First-principles data

Crystal	Symmetry	System	Functional	Result	expt.
lanthanum gallium nitride LaGaN₂	Pmmn, no. 59	-	r2SCAN	cell volume per atom 13.8 A^3/atom	-
Mg3(BO3)F3	P63/m	-	r2SCAN+rVV10	enthalpy of formation -3.38 eV/atom	-
gallium aluminum nitride GaAl₃N₄	P4̄3m, no. 215	-	HSE06	theoretical min. direct gap 4.63 eV; theoretical energy gap including spin-orbit interaction 4.62 eV	Al0.75Ga0.25N (alloy, wurtzite, P63mc): band gap = 5.25 eV (film, 300 K, deep-UV photoluminescence)
GeBr2	P21/m	carriers: electrons	PBEsol, with the gap widened to HSE06's	electronic part of the relative permittivity after widening the bandgap to that of HSE06 4.7; static relative permittivity εr with the bandgap opened to match HSE06 7.4	-
Nb₂O₃N	Imm2, no. 44	-	r2SCAN	enthalpy of formation -2.31 eV/atom	-
copper cobalt aluminum oxide Cu₄Co₃AlO₈	R3̄m, no. 166	-	r2SCAN+U	cell volume per atom 9.9 A^3/atom	-
InAl3O6	Pna21	-	r2SCAN	calculated density 4.81 g cm⁻³; decomposition energy ΔEd (compound minus competing phases) 44 meV atom⁻¹; atomization energy per atom 5.92 eV/atom	-
barium thorium oxide BaThO₃	R3c, no. 161	-	HSE06	magnetic moment per atom 0.00 μB/atom	-
PbSnGeTe₃	Cm, no. 8	temperature: 600, bands: hse06, carriers: holes, doping: 19	strained cells' levels (r2SCAN, without spin-orbit coupling)	hole deformation potential 3.2 eV	-
MgNb2O4	Pnnm	-	HSE06, of the electrons alone, at long wavelengths	birefringence δ 1.370; refr. index 2.843	-
TiGeO₄	Cmmm, no. 65	-	r2SCAN+U	magnetic moment per atom 0.00 μB/atom	-
gadolinium iron oxide GdFe₃O₆	P2₁/c, no. 14	-	r2SCAN	enthalpy of formation -2.17 eV/atom	-